Simulation summary

Task: estimate the HSE06@PBE result for an isolated sheet of 4H-cadmium diiodide (3 layers).
Answer: VBM depth below vacuum 6.85 eV

Q: What does AM05 give for the (10-10) surface of NbReSi (space group P-62m) (17.9 Å film)?
A: The calculated band-gap energy is 0.00 eV.
Measurements on bulk NbReSi (Ima2) find a band gap of 0 eV (a metal, no gap).

Q: What does HSE06@PBE give for the (010) surface of Ge2N2O (space group Cmc21) (8.8 Å film)?
A: The calculated minimum direct band gap is 2.880 eV.

Task: estimate the r²SCAN result for a (11-20)-oriented surface of SnPb2SeTe2 (space group P-3m1) (4.4 Å film).
Answer: surface energy per unit area 0.20 J m-2

Task: estimate the PET-OMat-S (machine-learned potential) result for copper on the platinum site (Cu_Pt) in pyrite-type platinum diantimonide (space group Pa-3) (1 in 8).
Answer: energy of substitution 1.73 eV

Q: What does r²SCAN give for In4BrCl3 (space group Cm)?
A: The crystallographic density Dx is 4.399 g/cm^3, the average nearest-neighbor distance ⟨dNN⟩ is 2.861 angstrom, the length of lattice vector a is 8.735 angstrom, the b lattice parameter is 9.048 angstrom, the c lattice constant is 6.558 angstrom and the conventional unit cell angle β is 109.9 degrees.

Task: estimate the GGA-PBE result for a (11-20)-oriented surface of TiNbAlC (space group P-6m2) (4.6 Å film).
Answer: surface energy per unit area 2.50 J m-2

Task: estimate the GGA-PBEsol result for TaTi3Si4 (space group Pmmm).
Answer: length of lattice vector a 3.554 angstrom, b lattice parameter 4.314 angstrom and c lattice constant 7.557 angstrom

Task: estimate the PBE+D3(BJ) result for a neutral selenium antisite on the sulfur site (Se_S) (site 3 of 4) in WSSe (space group P3m1) (36-atom cell).
Answer: mean radial displacement of the defect's first coordination shell (positive outward) 0.041 angstrom and maximum change in position of a host atom 0.048 angstrom

Q: What does r²SCAN give for Al4GeO8 (space group C2/m)?
A: The mh* (harmonic average over directions) is 4.448 m0.

Q: What does r²SCAN give for chromium on the tin site (Cr_Sn) in vacancy-ordered double perovskite cesium chlorostannate (1 in 4)?
A: The length of lattice vector a is 10.43 angstrom, the average distance from the dopant site to its 6 nearest neighbors is 2.307 angstrom and the ΔV/V (per-atom volumes) is -1.548 %.

Q: What does SevenNet-l3i5 (machine-learned potential) give for nitrogen on the oxygen site (N_O) in Ga2CO (space group R3m) (1 in 7)?
A: The energy of substitution is 2.06 eV.